{"formula": "tetragonal rutile SnO₂", "case": "under biaxial strain of +2% in the (100) plane", "xc": "r2SCAN meta-GGA", "cell volume per atom [Å3/atom]": 12, "observed": "unstrained SnO2 (P42/mnm): volume = 11.92 Å³/atom (diffraction)"}
{"formula": "orthorhombic ordered ZrSe₀.₅S₀.₅", "sg": "Imma, No. 74", "xc": "GFN1-xTB (tight binding)", "remark": "doubtful: it relaxed to a cell whose proportions differ from the given one's by over 8%", "cell volume per atom [Å3/atom]": 21}
{"formula": "tetragonal KTaAs₂", "sg": "I4̄2d, No. 122", "xc": "vdW-DF2", "computed minimum direct band gap [eV]": 0.791}
{"formula": "cubic MgYAuGa", "sg": "F4̄3m, No. 216", "xc": "DFT (PBEsol)", "lowest optical-branch frequency at the BZ center (negative for an imaginary mode) [cm-1]": 87.15}
{"formula": "MnFeO3", "sg": "R3", "xc": "DFT (PBEsol)", "polycrystalline transverse sound velocity [km/s]": 3.429, "θD from elastic constants [K]": 539.0}
{"formula": "orthorhombic Cd₅Hg₂S₆Se", "sg": "Imm2, No. 44", "case": "uniaxial [100] strain of +1%", "xc": "DFT (PBEsol)", "remark": "without LO-TO splitting", "highest Γ-point phonon frequency [cm-1]": 280}
{"formula": "rhombohedral Mg₄RhPd₂Au", "sg": "R3̄m, No. 166", "case": "uniaxial [0001] strain of -2%", "xc": "DFT (PBEsol)", "remark": "without LO-TO splitting", "highest Γ-point phonon frequency [cm-1]": 317}
{"formula": "monoclinic RbHS", "sg": "P2₁/m, No. 11", "case": "under biaxial strain of -1.5% in the (010) plane", "xc": "r²SCAN+D3(BJ)-ATM", "static dielectric constant ε0": 6}
{"formula": "tetragonal Au₂In", "sg": "I4/mcm, No. 140", "xc": "DFT (PBEsol)", "resistivity ρ at 300 K [μΩ-cm]": 11}
{"formula": "tetragonal HfIn₂", "sg": "P4/mmm, No. 123", "xc": "LDA (VWN)", "electronic DOS in a window of about ±0.2 eV centered on the Fermi energy [states/eV per atom]": 0.697, "⟨vF⟩ [10⁵ m/s]": 5.185}
{"formula": "orthorhombic ordered In₀.₂Sc₀.₄Al₀.₄N", "sg": "Imm2, No. 44", "xc": "PET-OMAD-S (machine-learned potential)", "cell volume per atom [Å3/atom]": 13}
{"formula": "trigonal ordered Sc₀.₂₅Ga₀.₂₅Al₀.₅N", "sg": "P3m1, No. 156", "xc": "r2SCAN meta-GGA", "unit-cell parameter a [Å]": 3.217, "length of lattice vector c [Å]": 10.40, "density ρ [g/cc]": 4.003, "average nearest-neighbor distance [Å]": 1.931, "smallest first-neighbour distance of nitrogen [Å]": 1.895, "distance from N to its farthest first-shell neighbor [Å]": 2.159}